Simulation summary

In the lab, bulk Y2O3 (cubic, Ia-3) shows a band gap of 5.6 eV. With GW (G0W0 from PBE), we obtain for the (001) surface of Gd2S3-type Y2O3 (space group Pnma) (19.2 Å film) a theoretical lowest direct band-gap energy E_dir of 3.753 eV.

With HSE06+D3, we obtain for Bi3Sb3S4Te5 (space group P1) a theoretical lowest direct band-gap energy E_dir of 1.106 eV.

Calculations on PdRb2F3Cl (space group Amm2) with r2SCAN yield a theoretical lowest direct band-gap energy E_dir of 2.021 eV.

With HSE06, we obtain for AlZn2AgSe4(100) (space group I-42m) (14.4 Å film) a theoretical lowest direct band-gap energy E_dir of 2.009 eV.

Calculations on Sn2Pb2SeTe3(10-10) (space group R-3m) (3.8 Å film) with HSE12 yield a theoretical lowest direct band-gap energy E_dir of 0.462 eV.

Experiment gives bulk ZnSe (zincblende, F-43m) a band gap of 2.7 eV (298 K). With HSE06, we obtain for ZnSe(11-20) (space group R3m) (6.0 Å film) a theoretical lowest direct band-gap energy E_dir of 3.280 eV.

Calculations on a (001)-oriented film of Sr2SbBr (about 10 Å thick ({100} on the underlying cubic axes), with As for the outermost Sb) with r2SCAN yield a theoretical lowest direct band-gap energy E_dir of 1.488 eV.

With HSE06, we obtain for ZnCuAs(110) (space group F-43m) (4.1 Å film) a theoretical lowest direct band-gap energy E_dir of 0.939 eV.

With HSE06+D3, we obtain for a sheet of ScBiSb2Se6 (space group Cm) (1 layer) a theoretical lowest direct band-gap energy E_dir of 1.909 eV and a directionally averaged hole effective mass (harmonic mean) of 0.903 m₀.

With HSE06, we obtain for AlInSe2 (space group C2/c) a theoretical lowest direct band-gap energy E_dir of 1.512 eV.

When bulk LaSF (tetragonal, PbFCl type, P4/nmm) is measured, the optical gap is 3.0 eV (diffuse reflectance). Calculations on LaSF(11-20) (space group P-6m2) (16.4 Å film) with HSE12s yield a theoretical lowest direct band-gap energy E_dir of 2.746 eV.

Measurements on bulk Cu2SiS3 (Cc) find a band gap of 2.56 eV (powder). With r2SCAN, we obtain for Cu2SiS3(010) (space group Imm2) (10.8 Å film) a theoretical lowest direct band-gap energy E_dir of 0.597 eV.

When SrTe (Fm-3m) is measured, the smallest direct gap is 3.6 eV (optical spectroscopy). Calculations on SrTe (space group P63/mmc) with GW (G0W0 from r2SCAN) yield a theoretical lowest direct band-gap energy E_dir of 3.429 eV.

Calculations on AlGa2InSe6 (space group C2/c) with HSE12 yield a theoretical lowest direct band-gap energy E_dir of 1.337 eV.

With HSE06, we obtain for the (11-20) surface of MgPb2S2Se (space group P-3m1) (8.1 Å film) a theoretical lowest direct band-gap energy E_dir of 2.464 eV.

With vdW-DF-C09, we obtain for AgNCO (space group P21/m) a theoretical lowest direct band-gap energy E_dir of 3.266 eV.

Calculations on BaI4(100) (space group P-1) (11.5 Å film) with HSE06 yield a theoretical lowest direct band-gap energy E_dir of 2.205 eV.

Calculations on a two-dimensional (2D) nanosheet of BiSb3Se4Te2 (space group Cm) (1 layer) with HSE03 yield a theoretical lowest direct band-gap energy E_dir of 1.359 eV.

Calculations on Cu2HfS3 (space group P21/m) with HISS yield a theoretical lowest direct band-gap energy E_dir of 1.845 eV.

Calculations on GeSi2(010) (space group P21/m) (7.8 Å film, hydrogen-capped) with r2SCAN+rVV10 yield a theoretical lowest direct band-gap energy E_dir of 1.429 eV.

With HSEsol, we obtain for TlKO(010) (space group C2/m) (7.2 Å film) a theoretical lowest direct band-gap energy E_dir of 2.055 eV.

Calculations on a two-dimensional (2D) nanosheet of HfSSe (space group C2/c) (2 layers) with HSE06+D3 yield a theoretical lowest direct band-gap energy E_dir of 1.569 eV and a directionally averaged hole effective mass (harmonic mean) of 0.233 m₀.

Calculations on SnGe2(001) (space group I41/amd) (13.5 Å film, hydrogen-capped) with HSE06 yield a theoretical lowest direct band-gap energy E_dir of 0.830 eV.

With HISS, we obtain for SnCdS2 (space group P63mc) a theoretical lowest direct band-gap energy E_dir of 2.326 eV.